tungsten dioxide (WO2), 2D slab, two layers, turned 180°, O over O
functional: PBE0@PBE
theoretical E_gap: 2.74 eV

ZrNbCN (P4/nmm), 2 + 2 superlattice
functional: DFT (PBEsol)
theoretical E_gap: 0.00 eV

tungsten disulfide (WS2), 2D slab, two layers, turned 180°, S over a hollow
functional: hybrid DFT (HSE06)
theoretical E_gap: 1.99 eV

La4Sb2F4BrCl (Pmm2), 1 + 1 superlattice
functional: PBE0
theoretical E_gap: 1.30 eV

AlBN2 (P3m1)
functional: GW (G0W0 from PBE)
theoretical E_gap: 5.57 eV

SnGe3Se2S2 (Pm)
functional: PBEsol0
theoretical E_gap: 1.93 eV

NbHfCN (R3m), 2 + 2 superlattice
functional: DFT (r2SCAN)
theoretical E_gap: 0.00 eV

PtPdTi2GeSi (Pmm2), 1 + 1 superlattice
functional: r2SCAN0
theoretical E_gap: 1.94 eV

AuAgCo2Fe4 (Pmmm), 1 + 1 superlattice
functional: DFT (PBEsol)
theoretical E_gap: 0.00 eV

In2TeSe, 2D slab, two layers, parallel, Se over Te
functional: hybrid DFT (HSE06)
theoretical E_gap: 1.57 eV

AlSc2InO6 (R3)
functional: GW (G0W0 from PBE)
theoretical E_gap: 5.69 eV

NaBiTeSe (P3m1), 3 + 3 superlattice
functional: hybrid DFT (HSE06)
theoretical E_gap: 1.02 eV

Ga2In2PAs3 (R3m)
functional: DFT (LDA)
theoretical E_gap: 0.00 eV

molybdenum disulfide (MoS2), 2D slab, two layers, turned 180°, S over S
functional: hybrid DFT (HSE06)
theoretical E_gap: 2.17 eV

MoSeTe, sheet, two layers, parallel, Se over a hollow
functional: DFT (PBEsol)
theoretical E_gap: 0.70 eV

Zn4Ni3Mn (P4/mmm)
functional: DFT (PBE)
theoretical E_gap: 0.00 eV

InSe, sheet, two layers, parallel, Se over a hollow
functional: optB86b-vdW
theoretical E_gap: 0.97 eV

ZnCd2Se2Te (Imm2)
functional: HSE06@PBE
theoretical E_gap: 1.15 eV

SnSSe (C2/m)
functional: PBE+D3(BJ)
theoretical E_gap: 0.73 eV
experiment: SnSSe (alloy, P-3m1): band gap 1.59 eV (nanostructure, diffuse reflectance)

magnesium arsenide (Mg3As2) (Pn-3m)
functional: DFT (PBE)
theoretical E_gap: 0.66 eV
experiment: Mg3As2 (cubic, Ia-3): band gap 2.6 eV

Sn3HfSe4S4 (R-3m), 2 + 2 superlattice
functional: DFT (PBEsol)
theoretical E_gap: 0.00 eV

MoWS2Se2 (P3m1)
functional: GW (G0W0 from LDA)
remark: doubtful
theoretical E_gap: 1.25 eV
experiment: MoWS2Se2 (alloy, P63/mmc): optical gap 1.74 eV (nanostructure, UV-Vis absorbance)

GST124 (GeSb2Te4), 2D slab
functional: HSEsol
theoretical E_gap: 0.52 eV

HfZrSn2O8 (C222)
functional: DFT (PBE)
theoretical E_gap: 3.31 eV